DFT results

Co4 Fe3 Pd4 Pt1 in No. 25
functional: GGA-PBEsol
crystal density: 11.19 g cm⁻³
mean nearest-neighbour (NN) spacing: 2.588 Å
lattice parameter along the a axis: 3.715 Å
cell length b: 3.719 Å
c-axis length: 10.99 Å
mean Pd-site bond distance (CN = 12): 2.621 Å

C1 N1 Zr2 in No. 166
functional: revTPSS
avg. Fermi velocity vF: 8.372 10⁵ m/s

zirconium germanate in No. 65
functional: SevenNet-l3i5+D3(BJ) (machine-learned potential)
atomic volume: 11.4 Å3/atom
experimental value: ZrGeO4 (I41/a): volume = 10.41 Å³/atom (diffraction)

Al1 Ga1 In1 N3 in No. 8, ε_[100] = -2.4%, uniaxial
functional: GGA-PBE
E_strain: 5.459 meV atom⁻¹
uniaxial stress (+ tensile, − compressive): -5.660 GPa

MnFeGe2 in P6/mmm
functional: PET-OMat-S (machine-learned potential)
bulk modulus: 131 GPa

tungsten(VI) oxide in No. 221, +1.5% (001) biaxial strain, out-of-plane dimension fixed
functional: PET-OMat-S (machine-learned potential)
lowest zone-center optical phonon frequency (negative if imaginary): -136.1 cm^-1

C1 N1 Nb1 Ta1 in No. 123, (001)-plane biaxial strain: +2.4%
functional: r2SCAN meta-GGA
lattice strain perpendicular to the (001) planes: -0.824 %

S1 Se2 Te1 Zn4 in No. 42
functional: PET-OMat-S (machine-learned potential)
configurational energy (I4̄ ordering taken as zero): -6.016 meV atom⁻¹